Simulation summary

SCAN run on AgAl₃Cu (space group Cm, monoclinic), under uniaxial strain of +1.6% in the [100] direction finished: electronic density of states near the Fermi level (within about 0.2 eV) = 0.315 states/eV per atom
DFT-LDA run on GeMoSi (space group I4mm, tetragonal), biaxially strained by -2.4% in the (110) plane (remark: doubtful) finished: electronic density of states near the Fermi level (within about 0.2 eV) = 0.099 states/eV per atom
PBEsol+D3(BJ) run on GaIn₂SeTe₂ (space group Immm, orthorhombic), under uniaxial strain of -3% in the [010] direction finished: electronic density of states near the Fermi level (within about 0.2 eV) = 0.425 states/eV per atom
r2SCAN meta-GGA run on TaW₇ (space group P2/m, monoclinic) finished: electronic density of states near the Fermi level (within about 0.2 eV) = 0.361 states/eV per atom
DFT (PBEsol) run on AlS₃Y (space group Pm3̄m, cubic), under 2.5 GPa finished: electronic density of states near the Fermi level (within about 0.2 eV) = 0.118 states/eV per atom
r2SCAN meta-GGA run on TiSe2 (space group P63/mmc), at 2 GPa (remark: doubtful) finished: electronic density of states near the Fermi level (within about 0.2 eV) = 0.211 states/eV per atom
optB88-vdW run on LaB2 (space group P6/mmm) finished: electronic density of states near the Fermi level (within about 0.2 eV) = 0.593 states/eV per atom, mean Fermi speed = 5.047 10⁵ m/s
r2SCAN meta-GGA run on In2PSb (space group R3m), at 4 GPa (remark: doubtful) finished: electronic density of states near the Fermi level (within about 0.2 eV) = 0.015 states/eV per atom
DFT (PBE) run on Ge₂InSbTe₅ (space group P3m1, trigonal) finished: electronic density of states near the Fermi level (within about 0.2 eV) = 0.325 states/eV per atom
WC run on MoW (space group C2/m, monoclinic) finished: electronic density of states near the Fermi level (within about 0.2 eV) = 0.540 states/eV per atom
DFT (PBE) run on B2 AlRu finished: electronic density of states near the Fermi level (within about 0.2 eV) = 0.823 states/eV per atom, mean Fermi speed = 5.379 10⁵ m/s, polycrystalline shear modulus in the Voigt-Reuss-Hill approximation = 107.8 GPa, Young's modulus (Voigt–Reuss–Hill average) = 275.2 GPa, second-order elastic constant C11 = 319.8 GPa, second-order elastic constant C12 = 147.0 GPa; vs observed: shear modulus 106 GPa (polycrystal, experimental column of Table 8), Young's modulus 267 GPa
PBE+D3(BJ) run on AlGaIn₂Se₆ (space group R3, rhombohedral) (remark: doubtful) finished: electronic density of states near the Fermi level (within about 0.2 eV) = 0.015 states/eV per atom
DFT (PBE) run on Si₄TiW₂Zr (space group Pmm2, orthorhombic), same cell size and shape as TiW₂TaSi₄ finished: electronic density of states near the Fermi level (within about 0.2 eV) = 0.503 states/eV per atom
LAK run on C₄Hf₂WZr (space group C2/m, monoclinic) finished: electronic density of states near the Fermi level (within about 0.2 eV) = 0.277 states/eV per atom
vdW-DF-C09 run on fcc Al finished: electronic density of states near the Fermi level (within about 0.2 eV) = 0.385 states/eV per atom, mean Fermi speed = 14.93 10⁵ m/s
DFT (PBE) run on HfTi3N4 (space group Cmmm) finished: electronic density of states near the Fermi level (within about 0.2 eV) = 0.404 states/eV per atom